Calculated properties

When In2GaAl3P6 (Cm) is calculated with PET-MAD-S 1.6 (machine-learned potential), the incompressibility is 75 GPa.

We ran DFT-PBEsol on Al5P4As (I-4) and found that its orientationally averaged effective hole mass (harmonic average) is 0.326 m_0, its polycrystalline shear modulus in the Voigt-Reuss-Hill approximation is 44.41 GPa, its Young's modulus (Voigt–Reuss–Hill average) is 113.2 GPa, its elastic modulus C11 is 133.9 GPa and its elastic modulus C12 is 53.87 GPa.

When PtNiSi₂ (Pmn2₁) (-0.75% uniaxial strain along [010]) is calculated with DFT-PBEsol, the V/N is 13 Å3/atom.

When EuRuGe₂ (Pnma) is calculated with PBE+U, the net magnetic moment μ is 0.0 μ_B/atom.

We ran DFT-PBE on Sr₂SnNbO₆ (P4/mmm) and found that its incompressibility is 111 GPa.

When SrPbSn₂O₆ (I4̄2m) is calculated with SevenNet-0 (machine-learned potential), the lowest q = 0 optical phonon frequency ν_opt (minus sign if imaginary) is -104.1 1/cm.

We ran MACE-MPA-0 (machine-learned potential) on Hf₂NbTiO₈ (P4̄m2) and found that its lowest q = 0 optical phonon frequency ν_opt (minus sign if imaginary) is -134.9 1/cm.

When V₃Re₇ (P3m1) is calculated with MACE-MPA-0 (machine-learned potential), the V/N is 15 Å3/atom.

When Ba2FeNbO6 (Fm-3m) is calculated with PBE+U, the largest single-site spin moment (m_max) is 4.290 Bohr magnetons.

When a sheet of MnBr2 (on the lattice of MnCl2) is calculated with PBEsol+U, the net magnetic moment μ is 1.7 μ_B/atom.

We ran DFT-PBE on rock-salt chromium mononitride (remark: not the ground state) and found that its θD from elastic constants is 658.5 K.

When TiO₂ (titania) (P6₄22) is calculated with DFT-PBEsol, the V/N is 20 Å3/atom. When TiO2 (P42/mnm) is measured, the volume is 10.41 Å³/atom (diffraction).